Mo2CdCaO8 (space group I-4) by DFT (r2SCAN) → mean electron mass 1.28 m_e
C10H6O6 (space group C2/c) by DD-PBE0 → theoretical smallest direct gap 4.950 eV
Na2La2BiCl5 (space group I4/mmm) by PET-OMat-S+D3(BJ) (machine-learned potential) → lowest optical phonon at the zone centre (negative if imaginary) -35.84 cm⁻¹
L12 Pt3Ti (space group Pm-3m), uniaxially strained by -0.5% along [001] by optB88-vdW (remark: doubtful) → density of states within about 0.2 eV of the Fermi level 0.542 states/eV per atom
MoTa2Ti (space group Pm-3m) by EAM (force field) → bulk modulus 175 GPa
C18H14O2S2 (space group P-1), at 4 GPa by HISS (remark: doubtful) → hole mass (harmonic mean over directions) 1.233 m_e
In4AuPdLa12 (space group P-62m) by DFT (PBEsol) → energy of formation -0.43 eV/atom
AcAgTeO6 (space group P312) by SevenNet-l3i5 (machine-learned potential) → lowest optical phonon at the zone centre (negative if imaginary) 91.35 cm⁻¹
Al3Co2 (space group I4/mmm) by vdW-DF-C09 → theoretical band gap 0.00 eV
Al2Ir3Mo (space group P4/mmm) by DFT-LDA → theoretical band gap 0.00 eV
Au2Co2Ti3Hf (space group Cm), external pressure of 15 GPa by mBEEF → density of states within about 0.4 eV of the Fermi level 0.742 states/eV per atom
Mn2RuAuSb2 (space group P-4m2), +1% uniaxial strain along [110] by rMS-RPBEl → volume 20.1 Å³/atom
trirutile-type lithium hexafluorotitanate, biaxial ε_∥ = +1.6%, (100) plane by PET-MAD-S 1.6 (machine-learned potential) → volume 10.7 Å³/atom; vs observed: unstrained Li2TiF6 (P42/mnm): volume 10.64 Å³/atom (diffraction)
Pt5SSe8Te (space group P3m1) by rev-vdW-DF2 → density of states within about 0.4 eV of the Fermi level 0.308 states/eV per atom
CsBaP (space group F-43m) by hybrid DFT (HSE06) → density 3.999 g/cm³, mean distance to the nearest neighbour 3.437 Å, lattice constant a 7.938 Å, mean distance from the Cs site to its 4 nearest neighbours 3.437 Å
InNi2 (space group Cmcm) by DFT (PBEsol) → density of states within about 0.2 eV of the Fermi level 0.708 states/eV per atom
PbSnPd6In4 (space group C2/m), biaxial ε_∥ = -0.5%, (100) plane by DFT (r2SCAN) → lattice constant a 14.03 Å, lattice constant b 4.623 Å, lattice constant c 8.136 Å, density 10.89 g/cm³, mean distance to the nearest neighbour 2.789 Å, shortest distance from Pd to its first shell of neighbours 2.740 Å
CaAuP (space group I-4m2) by hybrid DFT (HSE06) → bulk modulus 79 GPa
K2NiF4-type calcium orthogermanate (space group I4/mmm), biaxial ε_∥ = -0.75%, (100) plane by hybrid DFT (HSE06) → theoretical band gap 5.22 eV
Fe2Mn4GeSi (space group P-4m2) by MACE-MPA-0 (machine-learned potential) (remark: without LO-TO splitting) → top optical phonon 328 cm-1
MnPt4Mo5 (space group P4/mmm) by MACE-MPA-0 (machine-learned potential) → shear modulus (Hill average) 111.0 GPa, Young's modulus (Hill average) 291.8 GPa, elastic constant C11 425.8 GPa, elastic constant C12 172.1 GPa, elastic constant C13 186.6 GPa, elastic constant C33 405.8 GPa
TaCo (space group P21/m) by r2SCAN+rVV10 → volume 14.0 Å³/atom
Ba2CaTaS6 (space group C2/m) by OFR2 → density of states within about 0.2 eV of the Fermi level 0.867 states/eV per atom
copper aluminum ditelluride (space group I-42d), uniaxial [100] strain of +1.6%, laterally clamped by DFT (PBEsol) → mean electron mass 0.10 m_e
GaHg2NaS4 (space group I-42m), biaxial ε_∥ = +2.25%, (001) plane by hybrid DFT (HSE06) → lattice constant a 6.219 Å, lattice constant c 10.23 Å, density 5.220 g/cm³, mean distance to the nearest neighbour 2.418 Å, shortest distance from Na to its first shell of neighbours 2.762 Å, longest distance from Na to its first shell of neighbours 2.762 Å
C2H6N4Se2 (space group P21/c) by DFT (r2SCAN) → theoretical band gap 1.51 eV
CuW2Ta2 (space group I4/mmm) by hybrid DFT (HSE06) (remark: without LO-TO splitting) → top optical phonon 199 cm-1
zinc sulfide (space group P3m1) by hybrid DFT (HSE06) → theoretical smallest direct gap 3.396 eV; vs observed: ZnS (zinc blende, F-43m): band gap 3.68 eV (direct, bulk)
BiCoY6Sb (space group P-6), biaxial ε_∥ = +3%, (10-10) plane by SCAN → theoretical band gap 0.00 eV
HgBa2As2 (space group Cmc21) by r2SCAN0 → theoretical smallest direct gap 1.309 eV
LaTiZr6 (space group P-6m2) by DFT (r2SCAN) → volume 23.9 Å³/atom
NbTiAs (space group P4/nmm), cell parameters taken from TiNbSb by AM05 → density of states within about 0.2 eV of the Fermi level 0.764 states/eV per atom